* Ta-W-Ti-Ru compound TaWTiRu (F-43m): LDA formation enthalpy -0.14 eV atom⁻¹
* Sr2Pb4Sb3As (Cm): HSE calculated band-gap energy 0.35 eV
* BaCF (C2/m): BEEF-vdW lowest optical phonon frequency at Γ (imaginary shown as negative) 52.78 1/cm
* hcp Ir: OFR2 mean atomic volume 14.2 Å³/atom [measured: Ir (Fm-3m): volume = 14.15 Å³/atom (diffraction)]
* ordered In1.5Al1.5NAs2 (P3m1): MACE-MPA-0 (machine-learned potential) elastic tensor component C44 25.55 GPa, Poisson's ratio (Voigt–Reuss–Hill average) 0.335, Vickers hardness (empirical model) 4.250 GPa, longitudinal wave velocity of the polycrystalline aggregate 4.862 km/s, transverse acoustic velocity vT in polycrystalline form 2.423 km/s, elastic Debye temperature θD 290.0 K
* AsCl5Rb2 (I4mm): TPSS mean atomic volume 34.2 Å³/atom
* COSe (R3m): PBEsol+D3 (remark: doubtful: it relaxed to a cell whose proportions differ from the given one's by over 8%) mean atomic volume 19.7 Å³/atom
* PtAg2In (I-4m2): GGA-PBEsol (remark: doubtful: it relaxed to a cell whose proportions differ from the given one's by over 8%) bulk elastic modulus 143 GPa
* BiO4Rb2Sb (C2): HSE (remark: doubtful: it includes the strain energy of another functional's geometry) alloy formation enthalpy from the C2/c parent compounds RbSbO2 and RbBiO2 1.004 meV atom⁻¹
* rhodium copper silicide Rh2CuSi (P4/mmm): GGA-PBEsol ρ(300 K) 7.9 μΩ-cm
* ordered Mg0.75Cd0.25 (Fm-3m): GGA-PBEsol theoretical density 3.615 g cm⁻³, average distance from each atom to its closest neighbor 3.024 Å, lattice parameter along the a axis 6.983 Å, mean bond length between the Cd site and its 8 nearest neighbours 3.024 Å
* BaLaIr2Ge6 (Amm2): GGA-PBEsol bulk elastic modulus 104 GPa